Computed values

Crystal, Space group, Case, Theory, Remark, Result, measured
rocksalt PtH, -, -, GGA-PBEsol, -, volume 8.9 Å³ per atom, -
wurtzite SiC, -, wurtzite-type initial configuration, optB86b-vdW, doubtful: it includes the strain energy of another functional's geometry, formation energy -0.28 eV per atom, "SiC (cubic, beta, F-43m): formation enthalpy = -65.3 kJ/mol (298.15 K)"
Ge2SiC, Cm, -, r²SCAN, "doubtful: the k-mesh, or the interpolation on it, may be too coarse", density of states within about 0.2 eV of the Fermi level 0.335 states/eV per atom, -
Ta3Co8Al, C2/m, under an applied pressure of 4.5 GPa, GGA-PBE, -, lattice constant a 8.756 Å; lattice constant b 5.309 Å; lattice constant c 6.750 Å; density 11.92 g/cm³; mean distance to the nearest neighbour 2.466 Å; shortest distance from Ta to its first shell of neighbours 2.503 Å, -
h-BN, P63/mmc, "-2.4% [11-20] uniaxial strain, lateral dimensions fixed", rev-vdW-DF2, doubtful, hole mass (harmonic mean over directions) 0.935 m_e, -
W2GeSiO8, C2/m, -, GGA-PBEsol, doubtful: it includes the strain energy of another functional's geometry, formation energy -2.03 eV per atom, -
BaLiTeF, P4/nmm, -, GGA-PBEsol, -, hole mass (harmonic mean over directions) 0.625 m_e; shear modulus (Hill average) 22.59 GPa; Young's modulus (Hill average) 56.73 GPa; elastic constant C11 78.29 GPa; elastic constant C12 18.74 GPa, -
Zn2BiNbN4, Pm, -, GGA-PBEsol, doubtful, shortest distance from N to its first shell of neighbours 1.814 Å, -
Co2NiBi6O18, P321, -, r²SCAN, -, net magnetic moment 0.11 μB per atom, -
MoZr2C2N, P3m1, -, TPSS, doubtful: it includes the strain energy of another functional's geometry, formation energy -0.86 eV per atom, -
AlSb, -, (111) plane strained biaxially by +3%, r²SCAN, -, volume 30.7 Å³ per atom, unstrained AlSb (F-43m): volume = 28.86 Å³/atom (diffraction)
ZrTe5, Cmcm, -, PBE+D3(BJ), -, shear modulus (Hill average) 11.83 GPa; Young's modulus (Hill average) 30.93 GPa; Poisson's ratio (Hill average) 0.307, "Young's modulus = 110 GPa (orthorhombic, single crystal, 298 K, approximate value, flexural mode, vibrating reed)"
Mn5Si3, P63/mcm, (0001) plane strained biaxially by +1.5%, GGA-PBEsol, -, strain normal to the (0001) plane -0.866 %, -
Hf2WTiO8, Pm, -, LDA, -, net magnetic moment 0.00 μB per atom, -
InAlP2, P-4m2, (001) plane strained biaxially by -0.8%, r²SCAN, without LO-TO splitting, highest zone-center phonon frequency 418 cm⁻¹, -
Hf2GeNbO8, Pmm2, -, GGA-PBEsol, -, volume 10.6 Å³ per atom, -